Crystal, Symmetry, Case, observed, Theory, Remark, Calculated band gap [eV]
CdSn2As2, R-3m, -, -, r2SCAN+rVV10, -, 0.0
AgKPS₃, "C2/m, no. 12", -, -, HSE06, -, 2.5
10H-zinc(II) sulfide, -, -, "ZnS (β, zincblende, F-43m): band gap = 3.84 eV", HSE06, -, 3.3
Nd2Sn2O7, Fd-3m, -, band gap = 3.5 eV (pyrochlore), HSE06, 4f levels left out, 4.4
ZrMg₂O₄, "Imma, no. 74", -, -, DD-RSH-CAM with spin-orbit coupling, -, 7.3
Ag8Hg3Ge4OsTe8S8, C2, -, -, r2SCAN+rVV10, -, 0.0
SnBiSe₂F, "P4/nmm, no. 129", -, -, HSE06, -, 1.1
Y₂CaS₂F₄, "I4/mmm, no. 139", -, -, HSE06, -, 2.7
In₂Mg₂Te₅, "P-3m1, no. 164", -, -, HSE06, -, 1.1
NaMoO₆As, "Pna2₁, no. 33", -, -, HSE06, -, 4.1
Ag7CuCd4Si4S16, P1, no spin, -, r2SCANh, -, 2.1
Ca7GeMo8O32, P1, -, -, r2SCANh, -, 3.6
Ti₂ZrBa₃O₉, "P-3m1, no. 164", -, -, HSE06, -, 3.6
Cd₃O₂Cl₂, "P2₁/c, no. 14", -, -, HSE06, -, 2.7
Pt₉Y₂La, "R-3m, no. 166", -, -, r²SCAN, -, 0.0
Ti₂PdPb₂₇O₃₃, "P1, no. 1", -, -, HSE06, -, 2.4
wurtzite indium(III) phosphide, -, -, "InP (P63mc): band gap = 1.42 eV (nanostructure, 300 K, photoluminescence)", DD-r2SCANH with spin-orbit coupling, -, 1.6
AgYBa₂O₄, "P4/mmm, no. 123", -, -, HSE06, -, 3.2
SnIn₅Sb₃Te, "P1, no. 1", -, -, HSE06, -, 0.2
VHf₁₅O₃₂, "P1, no. 1", -, -, r²SCAN, -, 1.0
YS₂ (yttrium disulfide), "P2₁/c, no. 14", -, -, r²SCAN, -, 0.7
Sc3Mg4Al, Immm, -, -, r²SCAN, -, 0.0
WSi₁₅C₁₆, "I-43m, no. 217", -, -, HSE06, -, 0.6
CdGaPS, R3m, -, -, HSE06, -, 2.1